First-principles data

1. moissanite-6H (SiC), neutral C vacancy (VC) (site 2 of 3), 48-atom supercell: PBE0@PBE calculated largest Eg near the Fermi energy 1.105 eV, calculated E_gap (HOMO-LUMO) 0.782 eV [lab value: undoped SiC (6H, P63mc): band gap 3.0 eV (UV-Vis-NIR transmission)]
2. GaAlBAs3 [P3m1]: DFT-r2SCAN volume per atom 19.8 Å³ per atom
3. B32 NaIn, (001) slab, film 9.3 angstroms in thickness: DFT-PBE surface energy per unit area 0.42 J m⁻²
4. AuCuSn2 [R3], neutral Cu vacancy (VCu) (site 1 of 3), 24-atom supercell: DFT-PBE density of states within about 0.4 eV of the Fermi energy 0.381 states/eV per atom
5. WMo [Cmmm], (100) slab, film 11.1 angstroms in thickness: vdW-DF-cx (remark: doubtful: it includes the strain energy of another functional's geometry) surface energy per unit area 4.22 J m⁻²
6. Zr8N5 [P-4m2], Sn replacing Zr (SnZr) (site 1 of 4), doped with 12.5% tin: r2SCAN+rVV10 density of states within about 0.4 eV of the Fermi energy 0.416 states/eV per atom
7. vacancy-ordered double perovskite Rb2SnBr6: DFT-r2SCAN a-axis lattice constant 10.76 angstrom [lab value: a = 10.6 Å (J1_1 (K2PtCl6 type), diffraction)]
8. HfN [P6_3/mmc], (10-10) slab, film 5.4 angstroms in thickness: DFT-PBEsol average nearest-neighbor distance 2.159 angstrom, geometric slab thickness excluding atomic radii 3.986 angstrom, minimum atomic pair distance r_min 2.140 angstrom
9. GaAlO3 [R-3], Pb replacing Al (PbAl), 1 out of 8: revTPSS (remark: doubtful: it includes the strain energy of another functional's geometry) substitutional energy 8.08 eV
10. PtCuGaAs [P3m1], (11-20) slab, film 7.6 angstroms in thickness: DFT-PBE vacuum work function 4.71 eV
11. AuIn2Sn2 [Fmm2], (010) slab, film 9.7 angstroms in thickness: DFT-r2SCAN density of states within about 0.2 eV of the Fermi energy 0.405 states/eV per atom
12. MgZn4S4Se [Cm], neutral S vacancy (VS) (site 3 of 4), 30-atom supercell: HSE06@PBE calculated largest Eg near the Fermi energy 2.546 eV, calculated E_gap (HOMO-LUMO) 2.546 eV